DFT results

Ca3AsP (Pm-3m) | r2SCANh | theoretical Eg (direct): 1.065 eV
SiO2 (Cm) | DFT-LDA | theoretical Eg (direct): 5.446 eV; vs experiment: SiO2 (P42/mnm): optical gap 8.75 eV (single crystal, 290 K, optical absorption threshold)
AlN (Fm-3m), on the lattice of TiN | DFT (PBEsol) | theoretical Eg (direct): 4.078 eV; vs experiment: AlN (F-43m): smallest direct gap 5.93 eV (film, spectroscopic ellipsometry)
GaS, sheet | HSEsol | theoretical Eg (direct): 3.770 eV
InGaSe2 (P-6m2), on the lattice of InGaS2 | HSE06@PBE | theoretical Eg (direct): 1.662 eV
Na3Cl2Br (P-6m2) | DFT (PBEsol) | theoretical Eg (direct): 3.848 eV
Ga7AlN8 (Cm), -1% uniaxial strain along [010] | HSE06@PBE | theoretical Eg (direct): 3.204 eV
zinc-blende SiGe (F-43m) | DFT (PBEsol) | theoretical Eg (direct): 1.640 eV